With HSE, we obtain for Ca2HfZrSbP3 (Pm) (at 4 GPa) a theoretical band gap of 0.0 eV.

Calculations on orthorhombic TaNb3AsN3 (Pmm2, #25) with OFR2 yield a theoretical band gap of 0.0 eV.

With HSE12s, we obtain for monoclinic Cs2AlVTe4 (C2, #5) a theoretical band gap of 2.1 eV.

With HSE, we obtain for monoclinic Si2GeAl (Cm, #8) (on the lattice of Si2GeSn) a theoretical band gap of 0.0 eV.

With AM05, we obtain for RbLiGeF6 (P312) (+1.2% shear strain between [0001] and [1-100]) a theoretical band gap of 6.5 eV.

With r²SCAN, we obtain for Cd2OSe (Pnma) (on the lattice of Cd2OS) (remark: doubtful: the gap is so narrow that the bands may be crossed or inverted) a theoretical band gap of 0.1 eV.

With HISS, we obtain for rhombohedral ZnCrF6 (R-3, #148) (+2.4% uniaxial strain along [0001]) a theoretical band gap of 4.5 eV.

Calculations on monoclinic Y2Ge2O7 (yttrium pyrogermanate) (C2/m, #12) (+2% biaxial strain in the (001) plane) with DD-RSH-CAM yield a theoretical band gap of 7.8 eV.

With HSE, we obtain for delafossite PdCoO2 (R-3m) (+1.5% uniaxial strain along [1-100], other dimensions held) a theoretical band gap of 0.0 eV. Experiment gives unstrained PdCoO2 (R-3m) a band gap of 0 eV (a metal, no gap).

Calculations on tetragonal TaMo2 (P4/nmm, #129) with GGA-PBEsol yield a theoretical band gap of 0.0 eV.

Calculations on orthorhombic RbKPdBr4 (Pmmm, #47) (+3.38% shear strain between [001] and [100]) with GGA-PBEsol yield a theoretical band gap of 1.3 eV.

Calculations on orthorhombic TeO3 (tellurium trioxide) (Pnna, #52) with LDA yield a theoretical band gap of 1.3 eV. In experiments on TeO3 (VF3-type rhombohedral (phase I, beta-TeO3), R-3c), the band gap is 3.25 eV (powder).

With HSE, we obtain for tetragonal Hf3NbC4 (P4/mmm, #123) a theoretical band gap of 0.0 eV.

Calculations on CrB-type YGe (Cmcm) (-3.6% uniaxial strain along [100]) with HSE yield a theoretical band gap of 0.0 eV. Experiment gives unstrained YGe (Cmcm) a band gap of 0 eV (metallic, no gap).

Calculations on cubic ZrAuIn (F-43m, #216) with HSE yield a theoretical band gap of 0.7 eV.

With HSE, we obtain for YSc2AlN4 (R-3m) (-1.6% biaxial strain in the (10-10) plane) a theoretical band gap of 1.1 eV.

With TASK, we obtain for tetragonal CuAlTe2 (copper aluminum ditelluride) (I-42d, #122) (at 1 GPa) a theoretical band gap of 2.2 eV. Measurements on CuAlTe2 (I-42d) at ambient pressure find a band gap of 2.06 eV.

With GGA-PBEsol, we obtain for Mg2AlBiO6 (R3) a theoretical band gap of 1.8 eV.

With HLE16, we obtain for Cs2KNaOI2 (Immm) a theoretical band gap of 3.0 eV.

With HSE, we obtain for HfRuNiAl (F-43m) a theoretical band gap of 0.0 eV.

With GGA-PBEsol, we obtain for orthorhombic Nb3B4 (Immm, #71) (+1.5% shear strain between [010] and [001]) a theoretical band gap of 0.0 eV. When unstrained Nb3B4 (Immm) is measured, the band gap is 0 eV (metallic, no gap).

With HSE, we obtain for tetragonal Cu2InGaS4 (I-4, #82) (+0.75% uniaxial strain along [110]) a theoretical band gap of 1.7 eV.

Calculations on tetragonal ZrS (zirconium monosulfide) (P4/nmm, #129) (+0.8% biaxial strain in the (110) plane) with HSE yield a theoretical band gap of 0.0 eV. Measurements on unstrained ZrS (NaCl type, Fm-3m) find a band gap of 0 eV (a metal, no gap).

Calculations on monoclinic SnGe (C2/m, #12) (at 2 GPa) with TM yield a theoretical band gap of 0.0 eV.